At the DFT-PBE level, cubic C (space group Ia-3) (remark: doubtful: it includes the strain energy of another functional's geometry) shows an energy relative to the R-3 phase of -122.7 meV/atom.

At the DFT-PBEsol level, rhombohedral Na₂Cl₃ (space group R-3c) shows a cell volume per atom of 23.9 Å^3/atom.

According to MACE-MPA-0 (machine-learned potential), cubic MoP (space group Fm-3m) has a cell volume per atom of 14.8 Å^3/atom. Measurements on MoP (P-6m2) find a volume of 14.35 Å³/atom (diffraction).

According to DFT-r2SCAN, rhombohedral MgZn₄O₅ (space group R3m) (remark: doubtful: it includes the strain energy of another functional's geometry) has an E_f of -1.90 eV atom⁻¹.

According to DFT (LDA), hexagonal SbTaS₄ (space group P-6m2) has a cell volume per atom of 19.5 Å^3/atom.

According to PET-OMAD-S (machine-learned potential), orthorhombic Sc₅InN₆ (space group Cmmm) (-0.75% isotropic strain within the (100) plane) has a cell volume per atom of 11.3 Å^3/atom.

At the EAM (force field) level, cubic W (space group Im-3m) (-1.5% isotropic strain within the (001) plane) shows a cell volume per atom of 15.6 Å^3/atom. Measurements on unstrained W (Im-3m) find a volume of 15.85 Å³/atom (diffraction).

According to DFT-PBEsol, a 2D form of WSSe (uniaxial strain of +2% in the sheet plane, transverse to the shortest primitive vector) has a length of lattice vector a of 3.198 Å, a cell length b of 5.661 Å, a mean distance to the closest neighbouring atom of 2.444 Å, a thickness excluding van der Waals radii of 3.359 Å, a minimum first-shell distance around Se of 2.522 Å and a longest Se bond length in the first coordination shell of 2.544 Å.

According to DFT (LDA), In10GaSn (space group C2) (+2.4% biaxial strain in the (001) plane) has a near-Fermi-level density of states (DOS, window half-width ≈ 0.4 eV) of 0.501 states/eV per atom.

At the DFT-r2SCAN level, tetragonal BaCaPd₄As₄ (space group I4/mmm) shows a cell volume per atom of 20.7 Å^3/atom.

According to RPBE, monoclinic Pt₂RuNiGe₄ (space group Pm) (at p = 1.5 GPa) has a near-Fermi-level density of states (DOS, window half-width ≈ 0.2 eV) of 0.311 states/eV per atom.

At the PET-MAD-S 1.6 (machine-learned potential) level, rhombohedral In₂O₃ (under biaxial strain of -2.4% in the (0001) plane, other dimensions fixed) shows an E_strained − E_unstrained of 21.76 meV/atom and a half-trace of the in-plane stress tensor (compression negative) of -12.06 GPa.

At the DFT (LDA) level, trigonal TiTaNb₂N₄ (space group P3m1) (remark: doubtful: it includes the strain energy of another functional's geometry) shows an E_f of -1.62 eV atom⁻¹.

At the DFT-PBEsol level, tetragonal VNbO₄ (space group P-4m2) shows an E_f of -2.42 eV atom⁻¹.

At the AM05 level, monoclinic Sn₂Ge₂SeTe₃ (space group Cm) ([001] axis strained uniaxially by +0.8%) shows an effective mass of electrons of 0.18 m0.

According to DFT-PBEsol, tetragonal NbRuCoAl (space group P4mm) ([001] axis strained uniaxially by +2%) has a length of lattice vector a of 3.039 Å, a c of 5.926 Å, a crystallographic density Dx of 8.494 g/cm^3, a mean distance to the closest neighbouring atom of 2.586 Å, a minimum first-shell distance around Ru of 2.612 Å and a longest Ru bond length in the first coordination shell of 3.039 Å.

At the GFN1-xTB (tight binding) level, orthorhombic WMo₃S₆Se₂ (space group Pmm2) (under +3.6% shear between [100] and [001]) (remark: doubtful: it relaxed to a cell whose proportions differ from the given one's by over 8%) shows a calculated band gap of 1.17 eV.

According to EAM (force field), monoclinic Ni₂Cu₃ (space group C2/m) (-1% isotropic strain within the (001) plane) has a cell volume per atom of 11.5 Å^3/atom.

According to SevenNet-l3i5 (machine-learned potential), tetragonal Sr₂TiBiSe₆ (space group P4/mmm) has an E_f of -0.94 eV atom⁻¹.

According to DFT-PBEsol, orthorhombic ScTaO₄ (space group Cmc2₁) (at p = 10 GPa) has a cell volume per atom of 11.6 Å^3/atom.

According to DFT-r2SCAN, rhombohedral Cr₂FeCoO₆ (space group R3) (remark: doubtful) has an effective mass of electrons of 6.65 m0.

According to SevenNet-0 (machine-learned potential), orthorhombic PbSrTi₂O₆ (space group Pmm2) has a Hill-averaged shear modulus GH of 37.81 GPa, a Hill-averaged Young's modulus of 92.30 GPa, a VRH Poisson's ratio of 0.221, a longitudinal sound velocity vl (polycrystalline) of 4.282 km/s, a transverse acoustic velocity vT in polycrystalline form of 2.563 km/s and a θD from elastic constants of 350.0 K.

At the WC level, tetragonal MnFeNi₆ (space group P4/mmm) (at p = 2.5 GPa) shows a near-Fermi-level density of states (DOS, window half-width ≈ 0.4 eV) of 0.897 states/eV per atom, a near-EF spin polarization of -16.39 % and a largest single-site spin moment (m_max) of 3.065 μ_B.

According to DFT-PBEsol, tetragonal LaAgCoGe₂ (space group I-4m2) (at the lattice parameters of LaCuCoGe₂) has a mean distance to the closest neighbouring atom of 2.584 Å and an average nearest-neighbor distance at the 4-coordinate Ag site of 2.438 Å.